Simulation summary

compound  space group  case  experimental value  theory  volume [Å³/atom]
tungsten molybdenum nitride WMoN  I4$_{1}$md  -2% uniaxial strain along [110]  -  DFT-PBEsol  11.8
intermetallic Li$_{3}$Cd  Fm$\bar{3}$m  -1.5% uniaxial strain along [111]  -  PET-OMAD-S (machine-learned potential)  17.5
rock salt germanium monosulfide  -  -  GeS (Pnma): volume = 20.48 Å³/atom (diffraction)  rev-vdW-DF2  20.3
stishovite (SiO2)  P42/mnm  -  volume = 7.75 Å³/atom (diffraction)  BLYP  8.2
Rb2MnOF4  Cmcm  -  -  PBE+U  18.8
cesium palladium fluoride CsPd$_{2}$F$_{5}$  Imma  -  volume = 17.03 Å³/atom (diffraction)  PET-MAD-S 1.6 (machine-learned potential)  17.4
zinc nickel oxide ZnNi$_{3}$O$_{4}$  R$\bar{3}$m  +2% biaxial strain in the (0001) plane  -  rigid-ion Morse (force field)  9.4
ordered Hf$_{0.75}$Zr$_{0.25}$O$_{2}$  P$\bar{4}$m2  -  -  DFT-r2SCAN  11.0
bcc nickel  -  -  Ni (Fm-3m): volume = 10.94 Å³/atom (293 K, diffraction)  optB86b-vdW  10.7
ordered PtGe$_{0.5}$Si$_{0.5}$  Pmc2$_{1}$  +2% biaxial strain in the (001) plane  -  DFT-PBEsol  15.9
ordered PbS$_{0.5}$Se$_{0.5}$  R$\bar{3}$m  at 1.5 GPa  -  DFT-PBEsol  26.4
MgZn3S4  Cm  -  -  SevenNet-l3i5+D3(BJ) (machine-learned potential)  20.2
iron  I4/mmm  -1.2% biaxial strain in the (110) plane  unstrained Fe (Im-3m): volume = 11.78 Å³/atom (diffraction)  DFT-PBE  10.6
HfNbSiGeO$_{8}$  Cm  -  -  DFT-PBE  11.9
rock salt tantalum carbide  -  -  volume = 11.04 Å³/atom (diffraction)  DFT (LDA)  10.7
BC$_{2}$N  P222$_{1}$  at 2 GPa  -  PET-MAD-S 1.6+D3(BJ) (machine-learned potential)  5.8